Simulation summary

crystal; symmetry; system; theory; remark; work function [eV]; experiment
NbWTe₄; -; sheet; PBEsol; -; 4.99; -
LaRhGe₃(100); I4mm; thickness t = 4.4 Å; LDA+SOC; -; 4.42; -
NbP(100); I4₁md; thickness t = 5.0 Å; HSE06; -; 4.60; -
CeAgSb₂(100); P4/nmm; thickness t = 4.4 Å; PBEsol; -; 4.12; -
B₃N₂P(112̄0); P3m1; thickness t = 4.1 Å; PBEsol; -; 5.28; -
Sb₄SeTe₅; -; neutral Se_Sb (next to 1 Se and 5 Te) in a sheet, 20 atoms/cell; r²SCAN; -; 5.11; -
Ni₂GaAs(100); Pmn2₁; thickness t = 10.4 Å; r²SCAN; -; 4.75; -
ZrTiTe₄; -; sheet; revPBE; -; 4.70; -
MoFeP(010); Pnma; thickness t = 7.3 Å; PBE; -; 4.58; -
FeNiB₂(010); Pmn2₁; thickness t = 15.6 Å; r²SCAN; doubtful; 4.39; -
Heusler LuAu₂In(110); -; thickness t = 7.4 Å; r²SCAN; -; 4.10; -
Al; -; (10-10) film, ≈7-Å-thick layer; MS2; -; 4.20; -
NbAs₂(010); C2/m; thickness t = 3.4 Å; PBE; -; 5.02; -
CaFCl; -; neutral Ca vacancy (next to 6 Cl) in a sheet, 36-atom cell; PBE; doubtful; 7.66; -
Co₂AlPb₂(101̄0); P3̄m1; thickness t = 3.5 Å; RPBE; -; 4.02; -
IrCu(112̄0); P6̄m2; thickness t = 6.6 Å; LDA; -; 5.06; -
Si₃CSn₂(010); Imm2; thickness t = 11.8 Å; rSCAN; -; 4.51; -
rhombohedral Sb(0001); -; thickness t = 11.1 Å; PW91+SOC; doubtful; 4.41; Sb (R-3m): work function 4.55 eV (polycrystal, preferred literature value)
LaMnSi; P4/nmm; (100) surface, 10.0 Å film; AM05; -; 2.43; LaMnSi (P4/nmm): work function 3.2 eV
CoPd(110); Pmmm; thickness t = 8.5 Å; PBEsol; -; 5.09; -
W₂MoSi₆(001); C222; thickness t = 19.8 Å; RPBE; -; 4.04; -
VAsBr; P3m1; sheet, N = 2 layers; MS2; doubtful; 3.83; -
PdNb₂Se₅S; -; sheet; PBEsol; doubtful; 5.31; -
NaBiAsBr; R3m; sheet, N = 3 layers; r²SCAN; doubtful; 3.34; -